Computed values

formula & symmetry & method & remark & cell volume per atom [Å^3/atom] & experiment \\
\hline
CsIO3 (cesium iodate) & R3m & MS2 & - & 20.6 & volume 20.37 Å³/atom (296 K, diffraction) \\
α-phosphorus sesquisulfide & - & B3LYP & it relaxed far from the starting structure & 136.2 & volume 24.29 Å³/atom (diffraction) \\